Calculated properties

Calculations on barium indium niobate (Ba2InNbO6) (space group P4/mmm) with revPBE (remark: doubtful: the gap is so narrow that the bands may be inverted) yield a harmonic average of the effective mass of holes over crystal directions of 0.641 m₀. With MACE-MPA-0 (machine-learned potential), we obtain for ordered Al0.25In0.75P0.25As0.75 (space group Pm) a volume of 27 A^3/atom. With LAK, we obtain for PbSi2C2Sn (space group Imm2) (P = 3 GPa) a theoretical bandgap of 0.0 eV. Calculations on Ga2AlB3As6 (space group P3m1) with PBE+D3(BJ) yield a crystallographic density D_x of 5.520 g/cm3, a nearest-neighbor distance averaged over all atoms of 2.236 Å, a unit cell dimension a of 3.418 Å, a cell length c of 19.27 Å and an average As-site bond length (first coordination sphere) of 2.421 Å. With revTPSS, we obtain for ordered CaHf0.5Zr0.5O3 (space group I4/m) (remark: doubtful: it includes the strain energy of another functional's geometry) an enthalpy of formation of -3.3 eV per atom. Calculations on Pb3Cl5Br (space group Cmc2_1) (P = 4.5 GPa) with BLYP (remark: doubtful) yield a harmonic average of the effective mass of holes over crystal directions of 1.954 m₀. With GW (G0W0 from PBE), we obtain for bromargyrite (silver(I) bromide) a theoretical bandgap of 1.8 eV. Experiment gives AgBr (Fm-3m) a band gap of 2.5 eV (powder, UV-vis diffuse reflectance). Calculations on cubic ZrO2 (space group Fm-3m) with PBE0@PBE yield a theoretical bandgap of 6.1 eV. In experiments on it, the band gap is 5.8 eV (cubic fluorite, indirect).